First-principles data

ordered Sc$_{0.25}$In$_{0.25}$Al$_{0.5}$N (Ama2, #40); PET-OMat-S (machine-learned potential); volume 12.9 Å³ per atom
PdPtS$_2$ (Pmmm, #47), ordered Pmmm structure with 67% unlike-atom pairs; MACE-MPA-0 (machine-learned potential); volume 19.2 Å³ per atom
BiSbSTe$_2$ (Cm, #8); PET-OMat-S+D3(BJ) (machine-learned potential); volume 29.8 Å³ per atom
ordered CaZr$_{0.5}$Ti$_{0.5}$O$_3$ (I4/m, #87); DFT (PBEsol); volume 12.0 Å³ per atom
wurtzite SiGe (P63mc); DFT (PBEsol); volume 21.4 Å³ per atom
Pb$_2$AlNbO$_6$ (P4/mmm, #123); DFT (PBEsol); volume 12.1 Å³ per atom
HfSnS$_4$ (Pc, #7); MACE-MPA-0 (machine-learned potential); volume 20.8 Å³ per atom
ordered Mg$_{0.625}$Cd$_{0.375}$S (P222, #16), uniaxial strain ∥ [100]: -0.5%; PET-OMAD-S (machine-learned potential); volume 23.3 Å³ per atom
ordered Pd$_3$Ga$_{0.5}$Al$_{0.5}$ (P4/mmm, #123), P = 1.5 GPa; MACE-MPA-0 (machine-learned potential); volume 15.0 Å³ per atom
SnO$_2$ (P6$_3$mc, #186), under biaxial strain of +3% in the (0001) plane; DFT-LDA; volume 12.4 Å³ per atom; vs lab value: unstrained SnO2 (P42/mnm): volume 11.91 Å³/atom (diffraction)
Fe$_2$Pt$_3$Ni$_3$ (P4mm, #99), under biaxial strain of +1% in the (001) plane; PET-OMat-S (machine-learned potential); volume 13.1 Å³ per atom
Hf2ZrO6 (Immm), at 9 GPa; r2SCAN meta-GGA; volume 10.4 Å³ per atom
WMoAsP (Pmm2), +4.5% uniaxial strain along [010]; DFT (PBE); volume 15.6 Å³ per atom
MnFe$_2$Ni$_3$ (Pmmm, #47); DFT (PBEsol); volume 10.7 Å³ per atom
ordered Ge$_{0.75}$Si$_{0.25}$ (R$\bar{3}$m, #166), under biaxial strain of +3% in the (0001) plane; rev-vdW-DF2; volume 24.2 Å³ per atom
Ti$_3$NbCo$_8$ (P$\bar{4}$m2, #115); PET-OMat-S (machine-learned potential); volume 12.3 Å³ per atom
V$_2$CrB (Pnma, #62); DFT (PBE); volume 11.0 Å³ per atom
cubic perovskite PbZrO$_3$, P = 6 GPa; DFT (PBE); volume 14.1 Å³ per atom; vs lab value: PbZrO3 (Pbam) at ambient pressure: volume 14.25 Å³/atom (300 K, diffraction)
SnSi$_2$O$_6$ (C222, #21); vdW-DF-cx; volume 16.1 Å³ per atom
alpha-Ta, uniaxial strain ∥ [110]: +0.8%; r2SCAN meta-GGA; volume 18.1 Å³ per atom; vs lab value: unstrained Ta (Im-3m): volume 18.06 Å³/atom (diffraction)
KYHf$_2$O$_6$ (Amm2, #38); DFT (PBEsol); volume 13.6 Å³ per atom
NbW3S8 (Pmm2), +3.6% biaxial strain in the (010) plane; PBE+D3(BJ); volume 18.8 Å³ per atom
CsYO$_2$ (P6$_3$/mmc, #194), P = 1.5 GPa; SevenNet-l3i5 (machine-learned potential); volume 18.6 Å³ per atom
BaPbSn$_2$O$_6$ (P4/mmm, #123); DFT (PBEsol); volume 13.8 Å³ per atom